{"formula": "In₄PAsSb₂", "sg": "P3m1, No. 156", "xc": "MACE-MPA-0+D3(BJ) (machine-learned potential)", "average volume per atom [Å^3/atom]": 30.8}
{"formula": "SnGe₄Se₃Te₂", "sg": "R3m, No. 160", "xc": "PET-OMAD-S (machine-learned potential)", "average volume per atom [Å^3/atom]": 24.5}
{"formula": "PbZrO3", "sg": "Amm2", "case": "-1.6% biaxial strain in the (001) plane", "xc": "DFT (r2SCAN)", "average volume per atom [Å^3/atom]": 14.4, "observed": "unstrained PbZrO3 (Amm2): volume = 14.36 Å³/atom (diffraction)"}
{"formula": "magnesium lanthanum sulfide MgLa₂S₄", "sg": "Fd3̄m, No. 227", "case": "at 1.5 GPa", "xc": "DFT (PBEsol)", "average volume per atom [Å^3/atom]": 26.7}
{"formula": "vanadium rhenium sulfide VReS₄", "sg": "P6̄m2, No. 187", "case": "+3% biaxial strain in the (0001) plane", "xc": "PBE+D3(BJ)", "average volume per atom [Å^3/atom]": 17.1}
{"formula": "Ta6NbC7", "sg": "Immm", "case": "+1% biaxial strain in the (010) plane", "xc": "DFT (r2SCAN)", "average volume per atom [Å^3/atom]": 11.3}
{"formula": "CuLi₃B₄C₄", "sg": "P2/m, No. 10", "case": "+1.5% uniaxial strain along [001]", "xc": "PET-OMat-S (machine-learned potential)", "average volume per atom [Å^3/atom]": 8.1}
{"formula": "CaGe2", "sg": "P-3m1", "xc": "DFT (r2SCAN)", "average volume per atom [Å^3/atom]": 23.0}
{"formula": "ordered Hf₀.₂₅Zr₀.₇₅O₂", "sg": "P4̄m2, No. 115", "case": "-1% uniaxial strain along [110]", "xc": "PET-MAD-S 1.6 (machine-learned potential)", "average volume per atom [Å^3/atom]": 11.2}
{"formula": "C2GeSi", "sg": "R3m", "xc": "GFN1-xTB (tight binding)", "average volume per atom [Å^3/atom]": 11.8}
{"formula": "Sc2ZrAs2S2", "sg": "Pmmm", "case": "+3% biaxial strain in the (010) plane", "xc": "DFT-LDA", "average volume per atom [Å^3/atom]": 21.3}
{"formula": "strontium aluminum titanium oxide SrAl₂TiO₆", "sg": "R32, No. 155", "case": "at 3 GPa", "xc": "vdW-DF", "average volume per atom [Å^3/atom]": 10.5}
{"formula": "ordered Ga₁.₅Al₀.₅O₃", "sg": "Cm, No. 8", "xc": "GFN1-xTB (tight binding)", "average volume per atom [Å^3/atom]": 11.1}
{"formula": "monoclinic NaOH", "sg": "P21/m", "case": "+1% biaxial strain in the (001) plane", "xc": "DFT (PBEsol)", "average volume per atom [Å^3/atom]": 10.5, "observed": "unstrained NaOH (P21/m): volume = 10.98 Å³/atom (diffraction)"}
{"formula": "ZnCdSSe", "sg": "Cm, No. 8", "xc": "DFT (PBE)", "average volume per atom [Å^3/atom]": 24.8}
{"formula": "Hf3TiAl2C2", "sg": "P3m1", "case": "+0.75% biaxial strain in the (10-10) plane", "xc": "PET-MAD-S 1.6 (machine-learned potential)", "average volume per atom [Å^3/atom]": 15.9}
{"formula": "Mo₂Nb₂Ge₃Si₅", "sg": "Amm2, No. 38", "xc": "optB88-vdW", "average volume per atom [Å^3/atom]": 15.2}
{"formula": "LiRbSO", "sg": "P3m1, No. 156", "xc": "AM05", "average volume per atom [Å^3/atom]": 23.0}
{"formula": "ordered AlP₀.₇₅As₀.₂₅", "sg": "Pm, No. 6", "xc": "DFT (PBEsol)", "average volume per atom [Å^3/atom]": 21.0}
{"formula": "ordered Sc₀.₅Ga₀.₅N", "sg": "R3̄m, No. 166", "xc": "optB88-vdW", "average volume per atom [Å^3/atom]": 10.6}
{"formula": "Au-Cu-Sn compound AuCuSn₂", "sg": "P3̄m1, No. 164", "case": "+3% biaxial strain in the (10-10) plane", "xc": "DFT (PBEsol)", "average volume per atom [Å^3/atom]": 20.8}
{"formula": "10H-ZnS", "case": "-1.6% biaxial strain in the (0001) plane", "xc": "DFT (r2SCAN)", "average volume per atom [Å^3/atom]": 19.1, "observed": "unstrained ZnS (10-layer polytype, P63mc): volume = 19.76 Å³/atom (diffraction)"}
{"formula": "Li-Rh-In compound LiRhIn₂", "sg": "Fm3̄m, No. 225", "xc": "DFT (r2SCAN)", "average volume per atom [Å^3/atom]": 17.0}
{"formula": "MgAl2PbO6", "sg": "P4/mmm", "xc": "DFT (PBE)", "average volume per atom [Å^3/atom]": 10.6}
{"formula": "barium lead titanium oxide BaPbTi₂O₆", "sg": "Fm3̄m, No. 225", "xc": "DFT (PBEsol)", "average volume per atom [Å^3/atom]": 12.3}
{"formula": "La-In compound LaIn₆", "sg": "P4/nbm, No. 125", "xc": "DFT (PBEsol)", "average volume per atom [Å^3/atom]": 26.4}
{"formula": "yttrium lutetium oxide YLuO₃", "sg": "P3m1, No. 156", "xc": "DFT (PBE)", "average volume per atom [Å^3/atom]": 13.4}
{"formula": "Ti", "sg": "Im3̄m, No. 229", "xc": "DFT (r2SCAN)", "average volume per atom [Å^3/atom]": 17.2, "observed": "volume = 17.68 Å³/atom (298 K, diffraction)"}
{"formula": "ordered Cs₀.₅Li₀.₅S", "sg": "P3m1, No. 156", "xc": "DFT (PBE)", "average volume per atom [Å^3/atom]": 31.1}
{"formula": "ordered SnS₀.₂₅Se₀.₇₅", "sg": "P4/mmm, No. 123", "xc": "DFT (PBE)", "average volume per atom [Å^3/atom]": 27.4}
{"formula": "FeSO3F", "sg": "P21/c", "xc": "PBE+U", "average volume per atom [Å^3/atom]": 12.9}
{"formula": "ordered Ge₀.₅Si₂.₅N₄", "sg": "Pm, No. 6", "case": "-1.6% biaxial strain in the (001) plane", "xc": "SevenNet-0+D3(BJ) (machine-learned potential)", "average volume per atom [Å^3/atom]": 10.5}